Simulation summary

When Ir2Mo2Si3Ge (space group P4mm, tetragonal) is calculated with PET-OMat-S (machine-learned potential), the mean atomic volume is 14.1 Å³/atom.
We ran MACE-MPA-0 (machine-learned potential) on Ir3CuAl6 (space group P3m1, trigonal) (+2% biaxial strain in the (0001) plane) and found that its mean atomic volume is 16.1 Å³/atom.
When Y2FePt3Si4 (space group P-4m2) is calculated with PBEsol, the mean atomic volume is 16.3 Å³/atom.
When Al2GaPAs2 (space group Imm2, orthorhombic) is calculated with GFN1-xTB (tight binding), the mean atomic volume is 22.1 Å³/atom.
When ZrNi2In5 (space group I4/mmm, tetragonal) is calculated with PET-MAD-S 1.6 (machine-learned potential), the mean atomic volume is 18.7 Å³/atom.
We ran PBEsol on LaCoAl6 (space group P4/mmm, tetragonal) and found that its mean atomic volume is 18.2 Å³/atom.
We ran PBEsol on InGa4PAs4 (space group R3m, rhombohedral) (at 2 GPa) and found that its mean atomic volume is 22.6 Å³/atom.
When Sr2V2O7 (space group C2/m, monoclinic) is calculated with r2SCAN, the mean atomic volume is 16.5 Å³/atom. As measured, Sr2V2O7 (P41) has a volume of 14.50 Å³/atom (diffraction).
We ran r2SCAN on CuAg2Se (space group C2/m, monoclinic) and found that its mean atomic volume is 18.1 Å³/atom.
We ran PBEsol on Ga2NSb (space group P3m1, trigonal) and found that its mean atomic volume is 18.6 Å³/atom.
We ran PBEsol on LuCu2O4 (space group I41/a) and found that its mean atomic volume is 10.4 Å³/atom.
We ran HSE06+D3(BJ) on P (space group Pm-3m, cubic) (at 2.5 GPa) and found that its mean atomic volume is 13.2 Å³/atom. When P (Cmce) at ambient pressure is measured, the volume is 19.03 Å³/atom (293 K, diffraction).
We ran EAM (force field) on Pt2Cu7 (space group Immm, orthorhombic) and found that its mean atomic volume is 12.3 Å³/atom.
We ran PBEsol on La2FePdGe4 (space group Amm2, orthorhombic) (no spin) and found that its mean atomic volume is 19.7 Å³/atom.
We ran r2SCAN on Ti4Co8Sn3Si (space group R-3m, rhombohedral) and found that its mean atomic volume is 13.3 Å³/atom.
We ran EAM (force field) on TiFePt2 (space group I4/mmm, tetragonal) and found that its mean atomic volume is 14.4 Å³/atom.
When MnFeCu2Te4 (space group P-42m, tetragonal) is calculated with r2SCAN, the mean atomic volume is 25.7 Å³/atom.
We ran r2SCAN on AgSn2InTe4 (space group P2/m, monoclinic) (+1.5% biaxial strain in the (100) plane) and found that its mean atomic volume is 29.9 Å³/atom.
When A15 Mo3Ge (at 6 GPa) is calculated with MACE-MPA-0 (machine-learned potential), the mean atomic volume is 15.0 Å³/atom.
When Hf2Fe2RhPdAl2 (space group P-4m2, tetragonal) is calculated with PET-OMat-S (machine-learned potential), the mean atomic volume is 14.8 Å³/atom.
When Rb2KNF6 (space group Fm-3m, cubic) is calculated with HSE06, the mean atomic volume is 16.2 Å³/atom.
When ordered Ge1.5Si0.5C (space group Cm, monoclinic) (at 5 GPa) is calculated with PET-OMat-S (machine-learned potential), the mean atomic volume is 14.5 Å³/atom.
When ordered Ta0.5Nb0.5Pd3 (space group P-6m2, hexagonal) (+1% biaxial strain in the (11-20) plane) is calculated with PBEsol, the mean atomic volume is 15.2 Å³/atom.
When titanite-type CaGe2O5 (space group C2/c) (at 4 GPa) is calculated with PBEsol, the mean atomic volume is 11.1 Å³/atom. Experimentally, CaGe2O5 (P1) at ambient pressure has a volume of 11.28 Å³/atom (diffraction).